Simulation summary

PET-MAD-S 1.6 (machine-learned potential) predicts that Sc4Rh2Ga (space group R-3m) has a Voigt–Reuss–Hill shear modulus of 40.16 GPa, a Young's modulus (Voigt–Reuss–Hill average) of 106.2 GPa, a C11 of 154.0 GPa, a C12 of 78.92 GPa, a C13 of 70.92 GPa and a C33 of 144.7 GPa.
LAK predicts that a freestanding sheet of trigonal CdMn₂Br₆ (space group P3̄1m) (2 ML) has a VBM depth below vacuum of 6.70 eV.
MACE-MPA-0 (machine-learned potential) gives the (0 0 1) surface plane of monoclinic InGa₂AlO₆ (space group C2/c) (7.8 Å thick film) a surface energy per unit area of 1.16 J/m2.
PBEsol predicts that a neutral O vacancy (site 2 of 4) in CdZn6O7 (space group C2) (28-atom cell, from the pure elements) has a defect formation energy of 3.84 eV.
PBEsol predicts that a Pb substitutional on Nb (Pb(Nb)) (12-fold site) in tetragonal Nb₃B₂ (space group P4/mbm) (8.33% Pb doping) has a D(E) averaged from about 0.4 eV below to about 0.4 eV above E_F of 0.384 states/eV per atom.
r2SCAN+rVV10 predicts that the (1 0 0) surface plane of tetragonal Ni₂ZrGe₂ (space group P4/nmm) (7.6 Å thick film) has a D(E) averaged from about 0.2 eV below to about 0.2 eV above E_F of 0.666 states/eV per atom.
r2SCAN+rVV10 gives a neutral vacant Br site (Va(Br)) in a sheet of ZrSHBr (48-site supercell) (remark: doubtful) a VBM depth below vacuum of 6.29 eV.
PET-MAD-S 1.6 (machine-learned potential) gives trigonal HfTi₃C₂As₂ (space group P3m1) a lowest Γ-point phonon frequency excluding acoustic modes (imaginary reported as negative) of 110.2 1/cm.
N12 gives orthorhombic CaCu₂Pd₂Zn₂ (space group Imm2) a D(E) averaged from about 0.4 eV below to about 0.4 eV above E_F of 0.287 states/eV per atom and a mixing enthalpy with respect to I4/mmm CaCu₄Zn₂ and I4/mmm CaPd₄Zn₂ of -52.56 meV per atom.
HSE06+D3(BJ) gives a freestanding sheet of triclinic Ta₂AgF₁₂ (space group P1̄) (2 ML) a work function Φ of 9.24 eV.
HSE06+D3 predicts that a freestanding sheet of monoclinic SnPt₂O₆ (space group C2/m) (1L) has a VBM depth below vacuum of 8.29 eV.
r2SCAN predicts that the (0 1 0) surface plane of monoclinic Na₆MgSn₂ (space group C2/m) (10.9 Å thick film) has an average distance from each atom to its closest neighbor of 3.037 angstrom, a film thickness (nucleus to nucleus) of 8.507 angstrom and a shortest interatomic distance of 2.743 angstrom.
PBEsol gives a Ru substitutional on Sn (Ru(Sn)) in tetragonal strontium orthostannate (Sr₂SnO₄) (space group P4₂/ncm) (1 out of 4) a calculated widest band gap in the vicinity of the Fermi level of 1.121 eV and a calculated energy gap between occupied and unoccupied states of 0.000 eV. When undoped Sr2SnO4 (Cmce) is measured, the optical gap is 4.6 eV (roughly, at an unstated temperature, by optical absorption).
r2SCAN gives BaSr3Ir8Cu2Sb6 (space group Fmm2) a volume per atom of 21.2 Å^3/atom.
r2SCAN gives NiCoRuSi2 (space group Pmma) a D(E) averaged from about 0.4 eV below to about 0.4 eV above E_F of 0.506 states/eV per atom.
r2SCAN predicts that HfTi2Fe3IrRh2Ga3 (space group Cm) has a mixing enthalpy with respect to Imm2 HfTi₂Fe₃Rh₃Ga₃ and Imm2 HfTi₂Fe₃Ir₃Ga₃ of -0.992 meV per atom and a D(E) averaged from about 0.4 eV below to about 0.4 eV above E_F of 0.251 states/eV per atom.